DFT results

We ran r2SCAN+D3(BJ) on BiSbS3 in Pmn2_1, no. 31 (remark: without LO-TO splitting) and found that its highest Γ-point phonon frequency is 326 cm-1.
We ran HISS on the Ti-Mo-Pt compound Ti3Mo2Pt in P4/mmm, no. 123 (remark: without LO-TO splitting) and found that its highest Γ-point phonon frequency is 315 cm-1.
When the magnesium scandium tantalum oxide Mg2ScTaO6 in R3, no. 146 (biaxially strained by +0.75% in the (0001) plane) is calculated with GGA-PBEsol (remark: without LO-TO splitting), the highest Γ-point phonon frequency is 770 cm-1.
We ran r²SCAN on Y2AlSi2 in Immm (remark: without LO-TO splitting) and found that its highest Γ-point phonon frequency is 364 cm-1.
When PbSiP2 in I-42d, no. 122 (using the CdSiP2 cell parameters) is calculated with PET-OMAD-S (machine-learned potential) (remark: without LO-TO splitting), the highest Γ-point phonon frequency is 562 cm-1.
When the titanium molybdenum sulfide TiMoS4 in R3m, no. 160 is calculated with GFN1-xTB (tight binding) (remark: doubtful: it relaxed to a cell whose proportions differ from the given one's by over 8%; without LO-TO splitting), the highest Γ-point phonon frequency is 394 cm-1.
We ran PET-OMAD-S (machine-learned potential) on the gold aluminum gallium sulfide Au2AlGaS4 in I-4, no. 82 (remark: without LO-TO splitting) and found that its highest Γ-point phonon frequency is 415 cm-1.
We ran LDA on the Ta-Au compound TaAu in Pmmn, no. 59 (remark: without LO-TO splitting) and found that its highest Γ-point phonon frequency is 175 cm-1.
We ran optB88-vdW on elemental nitrogen in C222_1, no. 20 (under an applied pressure of 3 GPa) (remark: without LO-TO splitting) and found that its highest Γ-point phonon frequency is 2436 cm-1. Experiment gives N2 (Pa-3) at ambient pressure a highest zone-centre phonon of 2328 cm⁻¹ (Raman).
When HOF in P2_12_12_1, no. 19 is calculated with r2SCAN+D3(BJ) (remark: without LO-TO splitting), the highest Γ-point phonon frequency is 3416 cm-1.
We ran r²SCAN on Sr2TeH2 in I4/mmm, no. 139 (remark: without LO-TO splitting) and found that its highest Γ-point phonon frequency is 908 cm-1.
When the yttrium indium sulfide YInS2 in R-3m, no. 166 is calculated with optB88-vdW (remark: without LO-TO splitting), the highest Γ-point phonon frequency is 263 cm-1.
When the gallium aluminum antimonide GaAl5Sb6 in C222, no. 21 is calculated with r²SCAN (remark: without LO-TO splitting), the highest Γ-point phonon frequency is 340 cm-1.
When the niobium platinum germanide NbPtGe in P6_3mc, no. 186 is calculated with GGA-PBEsol (remark: without LO-TO splitting), the highest Γ-point phonon frequency is 233 cm-1.
When Ta5VCN5 in P3m1 is calculated with GGA-PBEsol (remark: without LO-TO splitting), the highest Γ-point phonon frequency is 703 cm-1.
When the La-Ag-Zn-In compound La2Ag4ZnIn3 in Amm2, no. 38 ([100]–[010] shear strain: +6.75%) is calculated with r²SCAN (remark: without LO-TO splitting), the highest Γ-point phonon frequency is 219 cm-1.
When tetragonal LiYO2 in I41/amd is calculated with r²SCAN (remark: without LO-TO splitting), the highest Γ-point phonon frequency is 510 cm-1.
We ran GGA-PBEsol on Ti3NbAl2 in P-3m1 (remark: without LO-TO splitting) and found that its highest Γ-point phonon frequency is 353 cm-1.
When the Ti-Nb-V-W compound TiNbVW in F-43m, no. 216 (biaxially strained by +0.75% in the (001) plane) is calculated with PET-OMAD-S (machine-learned potential) (remark: without LO-TO splitting), the highest Γ-point phonon frequency is 260 cm-1.
When 1:2 ordered perovskite barium calcium tantalate ([1-100]–[11-20] shear strain: +4.5%) is calculated with r²SCAN (remark: without LO-TO splitting), the highest Γ-point phonon frequency is 832 cm-1.
We ran GGA-PBEsol on the sodium tin hydride NaSnH in P2_1/m, no. 11 (remark: without LO-TO splitting) and found that its highest Γ-point phonon frequency is 1376 cm-1.
When tin(IV) selenide in I-42d, no. 122 (ε_[110] = -4.5%, uniaxial) is calculated with GAM (remark: without LO-TO splitting), the highest Γ-point phonon frequency is 222 cm-1.
We ran r²SCAN on Cr7Ir in I4/mmm (remark: doubtful; without LO-TO splitting) and found that its highest Γ-point phonon frequency is 301 cm-1.
When the niobium boride NbB4 in Immm, no. 71 (using the CrB4 cell parameters) is calculated with PET-OMat-S (machine-learned potential) (remark: without LO-TO splitting), the highest Γ-point phonon frequency is 1091 cm-1.
We ran GGA-PBEsol on vacancy-ordered double perovskite Rb2SnCl6 in Fm-3m (-2% uniaxial strain along [001]) (remark: without LO-TO splitting) and found that its highest Γ-point phonon frequency is 305 cm-1. Measurements on Rb2SnCl6 (Fm-3m) find a highest zone-centre phonon of 318 cm⁻¹ (at room temperature, by Raman spectroscopy, on small crystals).
When Cu2HgGeS2Te2 in Fmm2, no. 42 (biaxially strained by -1.6% in the (010) plane) is calculated with r²SCAN (remark: without LO-TO splitting), the highest Γ-point phonon frequency is 331 cm-1.
When the lutetium nickel silicide LuNi2Si2 in I4/mmm, no. 139 (uniaxial ε_[100] = +2%, ε⊥ = 0) is calculated with r²SCAN (remark: without LO-TO splitting), the highest Γ-point phonon frequency is 415 cm-1.
We ran r²SCAN on the calcium indium vanadium fluoride CaInVF6 in P312, no. 149 (uniaxial ε_[0001] = -2.25%, ε⊥ = 0) (remark: without LO-TO splitting) and found that its highest Γ-point phonon frequency is 503 cm-1.
When the thallium scandium fluoride TlScF6 in R-3, no. 148 is calculated with GGA-PBEsol (remark: without LO-TO splitting), the highest Γ-point phonon frequency is 582 cm-1.
When the cesium silver titanium sulfide Cs2Ag2TiS4 in C222, no. 21 is calculated with HSE (remark: without LO-TO splitting), the highest Γ-point phonon frequency is 418 cm-1.
When the iridium rhodium zinc silicide IrRhZnSi in F-43m, no. 216 is calculated with GGA-PBEsol (remark: without LO-TO splitting), the highest Γ-point phonon frequency is 260 cm-1.
When the rubidium sodium phosphide RbNa5P2 in P3m1, no. 156 is calculated with r²SCAN (remark: without LO-TO splitting), the highest Γ-point phonon frequency is 250 cm-1.